DFT results

With r2SCAN+rVV10, we obtain for CaNaKO2 (space group P-3m1) a net magnetization of 0.00 μB per atom.
Calculations on Al2Ni10Y5(101) (space group Imm2) (no spin) with r2SCAN meta-GGA yield a specific surface energy of 1.55 J/m^2.
Calculations on half-Heusler TiPtGe (space group F-43m) with HSE06 hybrid DFT yield a theoretical energy gap of 1.65 eV.
With HSE06 hybrid DFT, we obtain for BeAl2SnAs4 (space group I-4) a theoretical direct band gap of 1.87 eV.
With HSE06 hybrid DFT, we obtain for Al2Ga3Sc4La6BO24 (space group I-42d) an E_f of -3.23 eV per atom.
With r2SCAN+U, we obtain for La10Zn6O21 (space group Fmm2) a mass density of 6.78 g/cm^3.
With HSE06 hybrid DFT, we obtain for Hf3SiO8 (space group P-43m) a theoretical direct band gap of 6.10 eV.
Calculations on a neutral O vacancy (VO) in Ta7Sn3O20 (space group C2/c) (O-rich) with r2SCAN meta-GGA yield a formation enthalpy of 5.01 eV.
Calculations on Sr3LaH9 (space group P3m1) with r2SCAN meta-GGA yield a mass density of 3.49 g/cm^3 and a cohesive energy of 2.99 eV per atom.
Calculations on Ni2TaGa (space group Fm-3m) with r2SCAN meta-GGA yield a V/N of 13.0 A^3/atom. In experiments on it, the volume is 13.05 Å³/atom (diffraction).
Calculations on TiSi3C4(11-20) (space group R3m) with r2SCAN meta-GGA yield a specific surface energy of 2.73 J/m^2.
Calculations on HfCdCaS4 (space group P4_122) with r2SCAN meta-GGA yield an E_f of -1.69 eV per atom.
Calculations on a Se vacancy (VSe) in Ga2MgSe4 (space group Pnnm) with the study of a defect in HSE06 (with r2SCAN+rVV10's lattice and size correction) yield a depth of the defect donor level from the conduction band edge (HSE06 hybrid functional) of 1.51 eV and a HSE06-calculated depth of the deepest anion vacancy defect level, measured from the nearer of the VBM and CBM of 0.80 eV.
Calculations on Zr7Te12 (space group P3m1) with r2SCAN meta-GGA yield a net magnetization of 0.00 μB per atom.
Calculations on CuZrGe (space group Pnma) with GGA-PBEsol yield a bulk elastic modulus of 150 GPa.
With the study of doping limits (r2SCAN, against HSE06's band edges), we obtain for ordered Sr0.5Ca0.5O (space group P4/mmm) an n-type pinning energy below the CBM of 0.35 eV and a VBM-referenced Fermi energy at the hole-doping limit of 0.15 eV.
Calculations on Sr16AgZr7O32 (space group P-1) with r2SCAN0 yield a mass density of 5.22 g/cm^3 and an energy relative to the most stable decomposition products of 46 meV/atom.
Calculations on Au3Cu(110) (space group I-43m) with r2SCAN meta-GGA yield a specific surface energy of 1.06 J/m^2.
With PET-MAD corrected by r2SCAN, by classical dynamics, we obtain for Ti2YRbO6 (space group P4/mmm) (element: O, temperature: 1200, vacancies: 2) (remark: from a line fitted to a curved Arrhenius plot) an Arrhenius barrier E_act for O diffusion at a vacancy fraction of 2% on O sites, by MD with a DFT-corrected force field of 0.71 eV.
Calculations on IrTi8Al15O40(110) (space group P1) with r2SCAN meta-GGA yield a specific surface energy of 1.30 J/m^2.
With r2SCAN meta-GGA, we obtain for AlHf3C2 (space group C2/m) a bulk elastic modulus of 174 GPa.
Calculations on Pt2NiSi6 (space group P-3m1) with r2SCAN meta-GGA yield a shear modulus G of 29 GPa and a modulus of elasticity of 81 GPa.
With r2SCAN meta-GGA, we obtain for MoTa6N7 (space group P-6) a bulk elastic modulus of 360 GPa.
Calculations on PtPdS4 (space group P2_1/c) (start: r²SCAN) with G₀W₀@r2SCAN yield a smallest direct energy gap from single-shot GW with r²SCAN orbitals and eigenvalues of 1.86 eV and a direct QP gap minus fundamental QP gap (G_0W_0 from r2SCAN) of 0.71 eV.